HgInPSe (space group R3m), (112̄0) surface, film thickness 6.3 Å; r2SCAN; electron affinity 4.25 eV
SrPdF₆ (space group R3̄m); PBEsol (remark: doubtful); average electron effective mass 1.44 m₀
SnGeZrF8 (space group Cm); LDA (remark: doubtful: it includes the strain energy of another functional's geometry); mixing energy relative to Ge₂ZrF₈ and Sn₂ZrF₈ in the C2/m structure -0.663 meV atom⁻¹
WMoSi₂ (space group P4mm), (110) surface, film thickness 13.4 Å; PBEsol; γ_surf 2.49 J/m²
YNiP₂ (space group I4̄m2), (100) surface, film thickness 7.5 Å; r2SCAN; mean NN distance 2.337 Å; film thickness measured between the outermost atomic centers 5.886 Å; minimum nearest-neighbour distance 2.164 Å
MgTe (space group Pmmn), (010) surface, film thickness 7.0 Å; LAK (remark: doubtful: it includes the strain energy of another functional's geometry); γ_surf 0.29 J/m²
Pt₂BiSb (space group P6̄m2); HSE03; electronic DOS in a window of about ±0.4 eV centered on the Fermi energy 0.446 states/eV per atom
SrYCuS₃ (space group Cmcm), substitutional As impurity at the S site (AsS) (5-fold site), site fraction 1/18; PBEsol; substitution energy E_sub 2.77 eV
BaHBrCl (space group Pm); r2SCAN; formation energy -2.08 eV/atom
CaMgY₂ (space group P4mm), neutral missing Y atom (VY) (next to 4 Ca and 8 Y), vs. pure elements, 32 atoms/cell; OFR2 (remark: doubtful: it includes the strain energy of another functional's geometry); formation energy 1.94 eV
SrPt₂CuSi₂, (101̄0) thin film, thickness: approx. 11 Å, indexing: ordered cell; PBEsol (remark: doubtful); electronic DOS in a window of about ±0.2 eV centered on the Fermi energy 0.369 states/eV per atom
AgAuAl₂O₄ (space group C2/m); PBEsol; m_h* (harmonic average over directions) 0.466 m₀; mixing energy relative to AgAlO₂ and AuAlO₂ in the P63/mmc structure -14.42 meV atom⁻¹
Ca₅Ga₂Al (space group Fmmm), neutral missing Ca atom (VCa) (8-fold site), 32-atom simulation cell; HISS; electronic DOS in a window of about ±0.4 eV centered on the Fermi energy 0.536 states/eV per atom
α-ZrNCl (space group Pmmn), freestanding sheet, layer count 3; HSE06+D3(BJ); calculated band gap 2.91 eV; vs measured: bulk ZrNCl (R-3m): band gap 2.5 eV
Cd₃Zn₃Te₃SSe₂ (space group Cm); r2SCAN; cell volume per atom 27.9 Å³/atom
TiAu₂ (space group I4/mmm), substitutional Li impurity at the Au site (LiAu), site fraction 1/18; PBEsol+DMFT; largest persistent d-electron local moment in the paramagnet 0.457 μB; highest instantaneous on-site magnetic moment of the d electrons 1.703 μB
InAlAsSb (space group P3m1), (112̄0) surface, film thickness 8.6 Å; HLE16; valence band maximum below the vacuum level 6.08 eV
Bi₄Si₃O₁₂ (space group I4̄3d), substitutional Re impurity at the Bi site (ReBi), site fraction 1/8; N12-SX; calculated max. energy gap near E_F 1.898 eV; calculated energy separation between the highest filled and lowest empty states 1.898 eV; net spin magnetic moment per cell 2 μB; largest single-site spin moment (m_max) 2.002 μB; vs measured: undoped Bi4Si3O12 (I-43d): optical gap 4.35 eV (single crystal, transmission cut-off wavelength)
CaMg₅Ga₂ (space group Immm), substitutional Cd impurity at the Ga site (CdGa), site fraction 1/6; LDA (remark: doubtful: it includes the strain energy of another functional's geometry); substitution energy E_sub 0.24 eV
Mg₂Ga₂S₂Se₃, substitutional Cl impurity at the S site (ClS) in a sheet, doped with 25% chlorine; PBEsol (remark: doubtful: the k-mesh, or the interpolation on it, may be too coarse); work function Φ 4.08 eV
TiCu₃ (space group P6₃/mmc), (0001) surface, film thickness 8.3 Å; PBEsol; γ_surf 1.97 J/m²
VP₂O₇ (space group P1), neutral missing O atom (Va_O) (site 2 of 4), 40-atom simulation cell; HSE06; calculated max. energy gap near E_F 3.781 eV; calculated energy separation between the highest filled and lowest empty states 3.781 eV; net spin magnetic moment per cell 4 μB; largest single-site spin moment (m_max) 0.785 μB
Y₂Sc₂Sb₃Te (space group Cmmm); PET-OMat-S (machine-learned potential); transverse sound velocity v_t of the polycrystalline aggregate 2.402 km/s; Θ_D (elastic) 262.5 K
KLiMgO₂ (space group C2/m); r2SCAN (remark: doubtful); m_h* (harmonic average over directions) 2.875 m₀